DFT results

Experiment gives CsPbBr3 (orthorhombic, Pnma) at ambient pressure a density of 4.86 g/cm³. Experiment gives CsPbBr3 (perovskite, Pm-3m) at ambient pressure a = 5.874 Å (high-temperature form). Calculations on cubic CsPbBr3 [Pm-3m] (at 4.5 GPa) with DFT-PBEsol yield a lattice parameter a of 5.581 Å, a calculated density of 5.537 g cm⁻³, a mean nearest-neighbor separation of 3.022 Å, a shortest center-to-vertex distance in the Pb coordination polyhedron of 2.791 Å, a maximum distance from Pb to its first-shell neighbors of 2.791 Å and a ΔV/V<sub>0</sub> of -13.72 %. Calculations on orthorhombic NaZnVO<sub>4</sub> [Cmcm] with PBE+U yield a lattice parameter a of 5.785 Å, a lattice constant b of 8.790 Å and a cell length c of 6.960 Å. Calculations on Mn2ZnAl [P4/mmm] (-1.6% uniaxial strain along [001]) with DFT-PBEsol yield a lattice parameter a of 2.722 Å, a cell length c of 6.862 Å, a calculated density of 6.606 g cm⁻³, a mean nearest-neighbor separation of 2.578 Å, a shortest center-to-vertex distance in the Mn coordination polyhedron of 2.578 Å and a maximum distance from Mn to its first-shell neighbors of 2.722 Å. Measurements on ZnSiN2 (Pna21) find a = 5.246, b = 6.28, c = 5.022 Å (powder XRD, on the paper's own axes). Calculations on wurtzite-derived ZnSiN<sub>2</sub> (-2% uniaxial strain along [010]) with DFT-PBEsol yield a lattice parameter a of 5.276 Å, a lattice constant b of 6.116 Å, a cell length c of 5.048 Å, a calculated density of 4.954 g cm⁻³, a mean nearest-neighbor separation of 1.807 Å and a shortest center-to-vertex distance in the N coordination polyhedron of 1.736 Å. With DFT-PBE, we obtain for orthorhombic PtAuSn<sub>8</sub> [C222] (+1.2% biaxial strain in the (010) plane) a lattice parameter a of 6.714 Å, a lattice constant b of 11.66 Å, a cell length c of 6.643 Å, a calculated density of 8.565 g cm⁻³, a mean nearest-neighbor separation of 2.853 Å and a shortest center-to-vertex distance in the Au coordination polyhedron of 2.936 Å. With DFT (r2SCAN), we obtain for Na9Ga4 [Cmcm] (-1.5% biaxial strain in the (001) plane) a lattice parameter a of 5.260 Å, a lattice constant b of 9.115 Å, a cell length c of 27.30 Å, a calculated density of 2.465 g cm⁻³, a mean nearest-neighbor separation of 2.892 Å and a shortest center-to-vertex distance in the Ga coordination polyhedron of 2.394 Å. With DFT (r2SCAN), we obtain for Hf3TiNb2N6 [C2/m] (+1.5% uniaxial strain along [001]) a lattice parameter a of 13.72 Å, a lattice constant b of 3.128 Å, a cell length c of 6.381 Å, a calculated density of 10.68 g cm⁻³, a mean nearest-neighbor separation of 2.187 Å and a shortest center-to-vertex distance in the Hf coordination polyhedron of 2.159 Å. With DFT (r2SCAN), we obtain for monoclinic InAlB<sub>2</sub>N<sub>4</sub> [Pm] (+2% biaxial strain in the (010) plane) a lattice parameter a of 5.085 Å, a lattice constant b of 2.740 Å, a cell length c of 6.241 Å, a calculated density of 4.289 g cm⁻³, a mean nearest-neighbor separation of 1.630 Å and a shortest center-to-vertex distance in the B coordination polyhedron of 1.475 Å. Calculations on Zn4VN4 [P-43m] (at 2.5 GPa) with DFT-PBEsol yield a lattice parameter a of 4.672 Å, a calculated density of 5.999 g cm⁻³, a mean nearest-neighbor separation of 1.986 Å, a shortest center-to-vertex distance in the Zn coordination polyhedron of 2.064 Å, a maximum distance from Zn to its first-shell neighbors of 2.336 Å and a ΔV/V<sub>0</sub> of -1.419 %. With DFT (r2SCAN), we obtain for rhombohedral Zr<sub>2</sub>Nb<sub>3</sub>C<sub>2</sub>N<sub>3</sub> [R3m] (at 6 GPa) a lattice parameter a of 3.178 Å, a cell length c of 38.74 Å, a calculated density of 7.750 g cm⁻³ and a mean nearest-neighbor separation of 2.222 Å. Experiment gives NbTe2 (C2/m) a density of 7.6 g/cm³. Experiment gives NbTe2 (P-3m1) a = 3.66 Å (nanostructure). With PBE+D3(BJ), we obtain for 1T-NbTe<sub>2</sub> [P-3m1] a lattice parameter a of 3.634 Å, a cell length c of 6.585 Å, a calculated density of 7.676 g cm⁻³, a mean nearest-neighbor separation of 2.789 Å, a shortest center-to-vertex distance in the Te coordination polyhedron of 2.789 Å and a maximum distance from Te to its first-shell neighbors of 2.789 Å. With DFT-PBEsol, we obtain for orthorhombic Bi<sub>2</sub>FeAlO<sub>6</sub> [Amm2] (remark: not the ground state; doubtful: the cells may be in different spin or electronic states, so their differences needn't come from the stated change) a lattice parameter a of 7.740 Å, a lattice constant b of 5.359 Å, a cell length c of 5.553 Å, a calculated density of 8.606 g cm⁻³ and a mean nearest-neighbor separation of 1.935 Å. Calculations on cubic WAg [Pm-3m] (at 8 GPa) with DFT-PBE yield a lattice parameter a of 3.175 Å, a calculated density of 15.13 g cm⁻³, a mean nearest-neighbor separation of 2.750 Å, a shortest center-to-vertex distance in the W coordination polyhedron of 2.750 Å, a maximum distance from W to its first-shell neighbors of 2.750 Å and a ΔV/V<sub>0</sub> of -3.560 %. With DFT-PBEsol, we obtain for monoclinic Co<sub>2</sub>PtNiSi<sub>4</sub> [Pm] a lattice parameter a of 5.180 Å, a lattice constant b of 3.318 Å, a cell length c of 5.802 Å, a calculated density of 8.059 g cm⁻³, a mean nearest-neighbor separation of 2.289 Å and a lattice angle β of the conventional cell of 90.23 °. With PBE+D3(BJ), we obtain for ScTaCl8 [P2] (+2% biaxial strain in the (001) plane) a lattice parameter a of 6.253 Å, a calculated density of 3.073 g cm⁻³, a mean nearest-neighbor separation of 2.342 Å, a shortest center-to-vertex distance in the Cl coordination polyhedron of 2.262 Å, a maximum distance from Cl to its first-shell neighbors of 2.561 Å and a (001) out-of-plane strain of -0.700 %. Calculations on rhombohedral In<sub>2</sub>Ga<sub>3</sub>As<sub>5</sub> [R3m] (+2% biaxial strain in the (0001) plane) with DFT-PBEsol yield a lattice parameter a of 4.208 Å, a cell length c of 50.14 Å, a calculated density of 5.271 g cm⁻³, a mean nearest-neighbor separation of 2.500 Å, a shortest center-to-vertex distance in the In coordination polyhedron of 2.603 Å and a maximum distance from In to its first-shell neighbors of 2.637 Å. With DFT (r2SCAN), we obtain for rhombohedral PbCdTe<sub>2</sub> [R-3m] (+2.4% uniaxial strain along [0001]) a lattice parameter a of 4.426 Å, a cell length c of 22.37 Å, a calculated density of 7.545 g cm⁻³, a mean nearest-neighbor separation of 3.117 Å, a shortest center-to-vertex distance in the Te coordination polyhedron of 3.069 Å and a maximum distance from Te to its first-shell neighbors of 3.263 Å. With DFT-PBE, we obtain for rhombohedral Mn<sub>2</sub>Co<sub>4</sub>TlGa [R-3m] a lattice parameter a of 4.145 Å, a cell length c of 20.64 Å, a calculated density of 10.05 g cm⁻³ and a mean nearest-neighbor separation of 2.446 Å. Calculations on rhombohedral BiSb<sub>3</sub>Se<sub>3</sub>Te<sub>3</sub> [R3m] (at 6 GPa) with r2SCAN+D3(BJ) yield a lattice parameter a of 4.062 Å, a cell length c of 56.50 Å, a calculated density of 7.369 g cm⁻³, a mean nearest-neighbor separation of 2.898 Å, a shortest center-to-vertex distance in the Se coordination polyhedron of 2.772 Å and a maximum distance from Se to its first-shell neighbors of 3.009 Å. Calculations on rhombohedral PdAu<sub>2</sub>In<sub>3</sub> [R3m] (at 4 GPa) with DFT-PBE yield a lattice parameter a of 4.526 Å, a cell length c of 22.25 Å, a calculated density of 10.66 g cm⁻³ and a mean nearest-neighbor separation of 2.723 Å. With PBE+D3(BJ), we obtain for trigonal WMoS<sub>2</sub>Se<sub>2</sub> [P3m1] a lattice parameter a of 3.214 Å, a cell length c of 24.84 Å, a calculated density of 7.501 g cm⁻³, a mean nearest-neighbor separation of 2.459 Å, a shortest center-to-vertex distance in the Mo coordination polyhedron of 2.405 Å and a maximum distance from Mo to its first-shell neighbors of 2.523 Å. Calculations on WCu [R-3m] (-1.5% biaxial strain in the (0001) plane) with DFT-PBEsol yield a lattice parameter a of 2.637 Å, a cell length c of 13.57 Å, a calculated density of 15.08 g cm⁻³, a mean nearest-neighbor separation of 2.637 Å, a shortest center-to-vertex distance in the Cu coordination polyhedron of 2.637 Å and a maximum distance from Cu to its first-shell neighbors of 2.726 Å. With DFT-PBEsol, we obtain for SnGe [R3m] (+1.5% biaxial strain in the (0001) plane) a lattice parameter a of 4.381 Å, a cell length c of 42.30 Å, a calculated density of 5.422 g cm⁻³, a mean nearest-neighbor separation of 2.640 Å, a shortest center-to-vertex distance in the Sn coordination polyhedron of 2.636 Å and a maximum distance from Sn to its first-shell neighbors of 2.769 Å. Calculations on trigonal GeBi<sub>2</sub>Ga<sub>2</sub>Te<sub>7</sub> [P3m1] with r2SCAN+rVV10 yield a lattice parameter a of 4.188 Å, a calculated density of 6.960 g cm⁻³, a mean nearest-neighbor separation of 2.918 Å, a shortest center-to-vertex distance in the Bi coordination polyhedron of 3.030 Å and a maximum distance from Bi to its first-shell neighbors of 3.250 Å.